Computed values

At the r²SCAN+D4 level, copper selenite (P1̄, No. 2) (pressurized to 6 GPa) (remark: not the ground state) shows a magnetic moment of 0.2 μB per atom. Measurements on CuSeO3 (Pnma) at ambient pressure find a saturation moment per atom of 0.14 μB (powder, magnetometry).